RuPtCu2Al2 in Fmm2; HSEsol; calculated band gap: 0.00 eV
Co3MoW2 in No. 25; r2SCAN; density of states within about 0.2 eV of the Fermi level: 1.082 states/eV per atom
GePb4Sn5 in No. 8; optPBE-vdW (remark: doubtful: it includes the strain energy of another functional's geometry); energy of formation: 0.17 eV/atom
Rb3NbTe4 in I-43m; PBEsol; hole mass (harmonic mean over directions): 0.768 m_e; elastic constant C11: 26.65 GPa; elastic constant C12: 4.69 GPa; elastic constant C44: -3.19 GPa
CaTa2O6 (calcium metatantalate) in No. 12; MACE-MPA-0 (machine-learned potential); shear modulus (Hill average): 52.09 GPa; Young's modulus (Hill average): 132.4 GPa; Poisson's ratio (Hill average): 0.271; longitudinal speed of sound in a polycrystal: 5.070 km/s; transverse speed of sound in a polycrystal: 2.842 km/s; elastic Debye temperature: 388.5 K
SeS (selenium monosulfide) in No. 1, +1% biaxial strain parallel to (001); r²SCAN+D3(BJ) (remark: doubtful: it relaxed to a cell whose proportions differ from the given one's by over 8%); mean electron mass: 0.89 m_e
AlGa2N2P in No. 44; PBEsol; volume: 13.7 Å³/atom
Si5Sn7 in No. 6; PET-MAD-S 1.6 (machine-learned potential); lowest optical phonon at the zone centre (negative if imaginary): 39.17 cm⁻¹
B2Co3Dy in No. 191; HSE06; calculated band gap: 0.00 eV
BaTaP2 in R-3m; PET-MAD-S 1.6 (machine-learned potential); bulk modulus: 91 GPa
Sr2SnO4 (strontium orthostannate) in No. 138; HSE06; calculated smallest direct gap: 4.525 eV; vs measured: Sr2SnO4 (Cmce): optical gap 4.6 eV (roughly, at an unstated temperature, by optical absorption)
Hg2S2Te3Zn3 in No. 160, +3% [1-100] uniaxial strain; PBEsol; volume: 27.2 Å³/atom
Co3Fe2Sn in No. 164; PBEsol; net moment: 1.66 μB/atom
Hg5MgS6 in No. 21; BEEF-vdW (remark: without LO-TO splitting); top optical phonon: 319 cm-1
C2Y3 in No. 166; HSE06; bulk modulus: 57 GPa
Mo3Se2S2 in C2/m; r2SCAN; lattice constant a: 13.51 Å; lattice constant b: 3.276 Å; lattice constant c: 6.224 Å; density: 6.846 g/cm³; mean distance to the nearest neighbour: 2.425 Å; β of the conventional cell: 116.2 °
WFe2Ni5 in I4/mmm; r2SCAN (remark: without LO-TO splitting); top optical phonon: 284 cm-1
Fe4Pd2Pt3 in No. 12; EAM (force field); shear modulus (Hill average): 59.35 GPa; Young's modulus (Hill average): 163.1 GPa; Poisson's ratio (Hill average): 0.374; longitudinal speed of sound in a polycrystal: 4.533 km/s; transverse speed of sound in a polycrystal: 2.033 km/s; elastic Debye temperature: 289.4 K
Re3MoS4Te4 in R3m; r2SCAN; energy of formation: -0.51 eV/atom
S3Se5W4 in No. 6, -1.6% biaxial strain parallel to (001); rev-vdW-DF2 (remark: doubtful); mean electron mass: 0.45 m_e
Ba2CaLi4P4Sr in No. 12, +1.5% strain along [100], no Poisson relaxation; PET-OMat-S (machine-learned potential); energy relative to the unstrained cell: 1.075 meV/atom; uniaxial stress, positive in tension: 0.982 GPa
CoRu7Ta2 in No. 156; r2SCAN; density of states within about 0.2 eV of the Fermi level: 0.857 states/eV per atom; spin polarisation near the Fermi level: -7.31 %; largest spin moment on one atom: 1.570 μB
BiGaO8V2 in No. 2; TASK (remark: doubtful); hole mass (harmonic mean over directions): 1.731 m_e
O5Ti4 in No. 87, under biaxial strain of +2% in the (001) plane, other dimensions fixed; HSE06; calculated band gap: 0.00 eV
Al4As3Ga2P3 in No. 156; r2SCAN; volume: 21.6 Å³/atom
Al3AsN2 in No. 119, +1.5% biaxial strain parallel to (001); PBEsol (remark: without LO-TO splitting); top optical phonon: 615 cm-1
In3Pt7 in No. 12, -0.8% [010] uniaxial strain; r2SCAN; density of states within about 0.2 eV of the Fermi level: 0.512 states/eV per atom; energy relative to the unstrained cell: 0.360 meV/atom; uniaxial stress, positive in tension: -0.913 GPa
CeS (cerium monosulfide) in No. 225; PET-OMat-S (machine-learned potential); volume: 23.1 Å³/atom; vs measured: volume 24.11 Å³/atom (diffraction)
MgNi2Zr in No. 225; AM05; calculated band gap: 0.00 eV
CFe2LaSi2Y in No. 8, -1.2% [010] uniaxial strain; SevenNet-0 (machine-learned potential); volume: 16.5 Å³/atom
PtS6VZr in No. 156, at the lattice parameters of HfZrPtS6; LDA; calculated band gap: 0.00 eV
DyNaO2 in No. 166; OFR2; mean Fermi velocity: 0.635 10⁵ m/s; spin polarisation near the Fermi level: -100 %; largest spin moment on one atom: 4.765 μB